DFT results

Formula & Space group & Case & measured & Theory & Remark & Result \\
\hline
Be2ZnSe3 & Cc & +2.4% biaxial strain in the (001) plane & - & r2SCAN & - & strain energy E$_s$ 11.14 meV per atom; ⟨σ$_∥$⟩ (tension positive) 3.773 GPa \\
GaInAs$_2$O$_8$ & P$\bar{1}$ & - & - & PBEsol & - & E$_f$ -1.45 eV per atom \\
In5AlP6 & P3m1 & - & - & TASK & - & m$_h$* (harmonic average over directions) 0.312 m₀ \\
ZrIrZnIn & F-43m & +2% uniaxial strain along [110], other dimensions held & - & LAK & - & density of states N(E) averaged over approximately E$_F$ ± 0.2 eV 0.116 states/eV per atom \\
IrLaCa$_2$Ba & P4/mmm & - & - & PBEsol & - & K$_0$ 35 GPa \\
GaInAs$_2$ & P4/nmm & - & - & r2SCAN & - & ω$_{max}$(Γ) of the simulation cell 246.8 1/cm \\
YTeF & P-6m2 & - & - & HSE06 & - & calculated bandgap 1.44 eV \\
Hf2Ta3Rh & R-3m & - & - & r2SCAN & - & atomic volume 18.9 Å³/atom \\
δ-Al3Ni2 & P-3m1 & - & - & AM05 & - & density of states N(E) averaged over approximately E$_F$ ± 0.2 eV 0.259 states/eV per atom \\
Ta$_2$Zn$_3$O$_8$ & Cmce & - & Ta2Zn3O8 (C2/c): band gap 4.5 eV (powder, UV-Vis diffuse reflectance) & HSE06 & - & calculated bandgap 5.24 eV \\
Cd2Pb2AsP2Sb & C2 & - & - & HSE06 & - & calculated bandgap 0.00 eV \\
CSi$_4$ & C2/m & - & - & LDA & - & density of states N(E) averaged over approximately E$_F$ ± 0.2 eV 0.086 states/eV per atom \\
Zn$_2$CdO$_3$ & Cmc2$_1$ & - & - & r2SCAN & - & E$_f$ -1.47 eV per atom \\
KBrCl$_2$ & R$\bar{3}$m & - & - & r2SCAN & doubtful & m$_h$* (harmonic average over directions) 2.452 m₀ \\
PbMgSSe & P4/mmm & - & - & LDA & - & atomic volume 23.2 Å³/atom \\
magnesium germanium nitride (MgGeN$_2$) & P6$_3$/mmc & - & - & PBEsol & doubtful: the gap is so narrow that the bands may be inverted & m$_h$* (harmonic average over directions) 1.072 m₀ \\
Sr$_3$CaS$_4$ & P4/mmm & - & - & MGGAC & doubtful & conduction-band effective mass 0.43 m₀ \\
ZnCo$_2$Cr & Fm$\bar{3}$m & - & - & PET-OMat-S (machine-learned potential) & - & G$_{Hill}$ 65.45 GPa; Hill-averaged Young's modulus 176.8 GPa; C$_{11}$ 312.8 GPa; C$_{12}$ 102.8 GPa; C$_{13}$ 174.9 GPa; C$_{33}$ 238.6 GPa \\
Ca$_2$O$_2$Cl$_3$ & C2/m & -3% uniaxial deformation along [100] & - & r2SCAN & - & density of states N(E) averaged over approximately E$_F$ ± 0.2 eV 0.646 states/eV per atom \\
BiLiS$_2$ & R$\bar{3}$m & - & - & PET-OMAD-S (machine-learned potential) & - & atomic volume 27.4 Å³/atom \\
K3Na3Sb2AsH3 & R3 & - & - & HSE06 & - & calculated bandgap 1.45 eV \\
2H-barium nickelate & P6$_3$/mmc & (10$\bar{1}$0) biaxial strain, ε = -0.75% & - & PBEsol & doubtful & mean high-frequency relative permittivity 6.340; direction-averaged n(0) 2.518 \\
Zn$_4$MgSSe$_4$ & I$\bar{4}$m2 & - & - & HSE06 & - & lattice parameter a 4.021 Å; lattice parameter c 28.56 Å; D$_{calc}$ 4.558 g cm⁻³; average nearest-neighbour interatomic distance 2.451 Å; shortest center-to-vertex distance in the Se coordination polyhedron 2.465 Å; maximum distance from Se to its first-shell neighbors 2.552 Å \\
Au$_2$MgCaBa & I$\bar{4}$m2 & - & - & PBEsol & - & density of states N(E) averaged over approximately E$_F$ ± 0.2 eV 0.631 states/eV per atom; G$_{Hill}$ 12.32 GPa; Hill-averaged Young's modulus 33.85 GPa; C$_{11}$ 54.98 GPa; C$_{12}$ 38.67 GPa; C$_{13}$ 36.26 GPa \\